Simulation summary

PbSnGe2 [P3m1] by PET-OMat-S (machine-learned potential) (remark: without LO-TO splitting) -> highest zone-center phonon frequency 210 cm⁻¹
BP [P6_3/mmc] by DFT-LDA (remark: without LO-TO splitting) -> highest zone-center phonon frequency 991 cm⁻¹ [experiment: BP (zinc blende, F-43m): highest zone-centre phonon = 794 cm⁻¹ (300 K, Raman scattering)]
NaCuClBr [R3m] by DFT (PBE) (remark: without LO-TO splitting) -> highest zone-center phonon frequency 178 cm⁻¹
YScAlN3 [P3m1] by MACE-MPA-0 (machine-learned potential) (remark: without LO-TO splitting) -> highest zone-center phonon frequency 653 cm⁻¹
RuIr3Si8 [C2/m] by PET-OMat-S (machine-learned potential) (remark: without LO-TO splitting) -> highest zone-center phonon frequency 364 cm⁻¹
B1 NbC by DFT (PBEsol) (remark: without LO-TO splitting) -> highest zone-center phonon frequency 543 cm⁻¹ [experiment: zone-centre TO phonon = 17 THz (zone-centre optical mode, TO and LO not distinguished)]
1T-SnSe2 [P-3m1] by SevenNet-0+D3(BJ) (machine-learned potential) (remark: without LO-TO splitting) -> highest zone-center phonon frequency 196 cm⁻¹
Al2InGaO6 [P-6m2] by DFT (PBEsol) (remark: without LO-TO splitting) -> highest zone-center phonon frequency 867 cm⁻¹